{"formula": "SbGaAs2", "sg": "Cm, #8", "xc": "MACE-MPA-0 (machine-learned potential)", "remark": "without LO-TO splitting", "ω_max(Γ) [1/cm]": 240}
{"formula": "ZrTe2 (zirconium ditelluride)", "sg": "Pa-3, #205", "xc": "LDA", "Debye temperature (elastic) [K]": 196.1}
{"formula": "MnCoO2", "sg": "I41/amd, #141", "xc": "PW91", "magnetic moment per atom [μB/atom]": 1.72}
{"formula": "Nd2Ti2O5Se", "sg": "P4/mmm, #123", "xc": "SevenNet-l3i5 (machine-learned potential)", "lowest zone-centre optic mode frequency (negative when imaginary) [1/cm]": -107.4}
{"formula": "Cu2Sb2Se5", "case": "2D form, -1% in-plane biaxial strain", "xc": "WC", "calculated energy band gap [eV]": 0.00}
{"formula": "In2Al2AsSb3", "sg": "Imm2", "xc": "PET-OMat-S (machine-learned potential)", "lowest zone-centre optic mode frequency (negative when imaginary) [1/cm]": -112.3}
{"formula": "Zr3GeSn2", "sg": "Cm", "xc": "LDA", "density of states within about 0.2 eV of the Fermi energy [states/eV per atom]": 0.376}
{"formula": "ordered Si0.5Ge0.5", "sg": "C2/c, #15", "xc": "PET-OMAD-S (machine-learned potential)", "average volume per atom [Å^3/atom]": 21.2}
{"formula": "cubic lead zirconate", "measured": "PbZrO3 (Pbam): volume 14.25 Å³/atom (300 K, diffraction)", "xc": "PBEsol", "average volume per atom [Å^3/atom]": 14.2}
{"formula": "RhNiCuAl3", "sg": "Amm2", "xc": "PBEsol", "average volume per atom [Å^3/atom]": 12.7}
{"formula": "ZnBi2SnO6", "sg": "Cm", "xc": "PBE", "conduction-band effective mass [m_0]": 0.53}
{"formula": "Mn3C (trimanganese carbide)", "sg": "Pnma, #62", "measured": "formation enthalpy -15.048 kJ/mol (298 K)", "xc": "PET-OMat-S (machine-learned potential)", "formation energy per atom [eV per atom]": -0.17}
{"formula": "HfNbTi2Si4", "sg": "Pmmm, #47", "case": "at 4 gigapascals", "xc": "r2SCAN", "average volume per atom [Å^3/atom]": 15.1}
{"formula": "La2PbSnO6", "sg": "R-3, #148", "xc": "mBJ", "directionally averaged hole effective mass (harmonic mean) [m_0]": 2.132}
{"formula": "LiFe6Ga4", "sg": "R-3m", "case": "-1.5% biaxial strain in the (0001) plane", "xc": "PBEsol", "magnetic moment per atom [μB/atom]": 1.02}
{"formula": "ordered Ge0.25Si0.75", "sg": "Cm, #8", "case": "uniaxial [100] strain of +0.5%", "xc": "LDA", "remark": "doubtful", "conduction-band effective mass [m_0]": 0.27}
{"formula": "SiO2 (silica)", "sg": "P3121, #152", "case": "at 5 gigapascals", "xc": "PBE", "ΔH relative to P6222 [meV/atom]": -37.74}
{"formula": "ordered In0.75Al0.25N", "sg": "P3m1, #156", "xc": "PBEsol", "second-order elastic constant C33 [GPa]": 274.2, "second-order elastic constant C44 [GPa]": 52.40, "polycrystalline Poisson's ratio ν (Hill average)": 0.318, "Vickers hardness HV from an empirical formula [GPa]": 9.247, "polycrystalline longitudinal elastic wave velocity vl [km s⁻¹]": 6.058, "vt (polycrystal) [km s⁻¹]": 3.132}
{"formula": "Ir (iridium)", "measured": "shear modulus 210 GPa (fcc, 293 K), Young's modulus 527 GPa (fcc, 293 K, dynamic), C11 580 GPa (fcc, 298 K), C12 249 GPa (fcc), C44 256 GPa (single crystal, 300 K), Poisson's ratio 0.26 (fcc, 293 K)", "xc": "GFN1-xTB (tight binding)", "Hill-averaged shear modulus GH [GPa]": 109.6, "Hill Young's modulus EH [GPa]": 280.6, "second-order elastic constant C11 [GPa]": 351.2, "second-order elastic constant C12 [GPa]": 143.5, "second-order elastic constant C44 [GPa]": 113.6, "polycrystalline Poisson's ratio ν (Hill average)": 0.280}
{"formula": "cubic SrVO3", "sg": "Pm-3m, #221", "case": "(111)-plane biaxial strain: +1%, cell clamped out of plane", "xc": "PBEsol", "density of states within about 0.2 eV of the Fermi energy [states/eV per atom]": 0.321, "largest local spin magnetic moment μ_spin [μB]": 0.000, "strain energy Es [meV/atom]": 3.119, "average in-plane stress (σxx + σyy)/2 (tensile > 0) [GPa]": 4.595}
{"formula": "1T-tin diselenide", "sg": "P-3m1, #164", "case": "+1.5% (0001) biaxial strain", "measured": "unstrained SnSe2 (P-3m1): volume 25.64 Å³/atom (diffraction)", "xc": "SevenNet-0+D3(BJ) (machine-learned potential)", "average volume per atom [Å^3/atom]": 25.2}
{"formula": "InAl2N3", "sg": "Cmc21, #36", "case": "+1.5% axial strain along [001] at fixed cross-section", "xc": "PBEsol+D3", "calculated energy band gap [eV]": 1.50}
{"formula": "In2Ge2O7", "sg": "Fd-3m", "measured": "In2Ge2O7 (C2/m): volume 12.73 Å³/atom (300 K, diffraction)", "xc": "PBEsol", "average volume per atom [Å^3/atom]": 10.6}
{"formula": "ordered Sn0.25Ge0.25Si0.5O2", "sg": "Imm2, #44", "case": "uniaxial [010] strain of +1%", "xc": "optB88-vdW", "conduction-band effective mass [m_0]": 0.28}